Ruddlesden-Popper ZrBa₂O₄ [No. 139], point defect Gd_Zr, substituted fraction x = 1/5 by DD-RSH-CAM => computed largest gap near E_F 3.288 eV, net spin magnetic moment per cell 6 μB, maximum atom-resolved spin moment 6.851 μB
Ba₄B₂N₄O [No. 64] by optPBE-vdW => computed largest gap near E_F 2.930 eV, computed gap between the highest occupied and lowest unoccupied levels 2.930 eV
ordered SnS₀.₈Se₁.₂ [No. 156], point defect V_S[0] (site 4 of 4), 45-atom host supercell by rVV10 (remark: doubtful: it relaxed to a cell whose proportions differ from the given one's by over 8%) => computed largest gap near E_F 0.446 eV, computed gap between the highest occupied and lowest unoccupied levels 0.446 eV [experiment: undoped SnS0.8Se1.2 (alloy, P-3m1): optical gap = 1.53 eV (300 K, piezoreflectance)]
ZnN6 [C2], F substituting for N (site 4 of 8), 2.78% F by HSE06 => computed largest gap near E_F 3.151 eV, computed gap between the highest occupied and lowest unoccupied levels 3.151 eV, net spin magnetic moment per cell 2 μB, maximum atom-resolved spin moment 0.608 μB